DFT results

Compound, Symmetry, System, Method, Result, experimental value
CdInGaGeN4, I-4, -, LAK, directionally averaged hole effective mass (harmonic mean) 0.350 m_0, -
AgBaPO4, "P-42c, no. 112", -, HSE, ΔHf -2.25 eV atom⁻¹, -
sodium niobium oxide, "Pm-3m, no. 221", at 8 GPa, r²SCAN+D3(BJ), calculated minimum direct band gap 2.968 eV, "NaNbO3 (Pbcm) at ambient pressure: smallest direct gap 4.45 eV (295 K, spectroscopic ellipsometry)"
Ta3Ru, Pm-3n, -, r²SCAN, lattice parameter a 5.140 Å; ρ 15.74 g cm⁻³; ⟨dNN⟩ 2.646 Å, -
Cs4BiPO5, Cm, -, HSE06+BSE, Eb^exc of the direct-exciton ground state 0.800 eV; lowest bright exciton energy 1.901 eV; energy at which optical absorption first reaches 10 per micrometre 1.793 eV, -
W4CoRhAl6, P-3m1, -, MVS, density of states N(E) averaged over approximately EF ± 0.4 eV 0.401 states/eV per atom, -
Mn2HfP2, "I4/mmm, no. 139", -, r²SCAN, stiffness matrix element C33 358.1 GPa; stiffness matrix element C44 118.8 GPa; Hill-averaged Poisson ratio 0.285; longitudinal wave speed cL in a polycrystal 6.374 km/s; S-wave velocity of the polycrystalline material 3.493 km/s; ΘD (elastic) 494.5 K, -
Cu7Pt5, "Cmmm, no. 65", lattice parameters set to Ni5Cu7 values, GGA-PBEsol, density of states N(E) averaged over approximately EF ± 0.4 eV 0.528 states/eV per atom; isotropic shear modulus μ (Hill approximation) 109.5 GPa; Hill-averaged Young's modulus 306.5 GPa; Hill-averaged Poisson ratio 0.400; longitudinal wave speed cL in a polycrystal 6.018 km/s; S-wave velocity of the polycrystalline material 2.460 km/s, -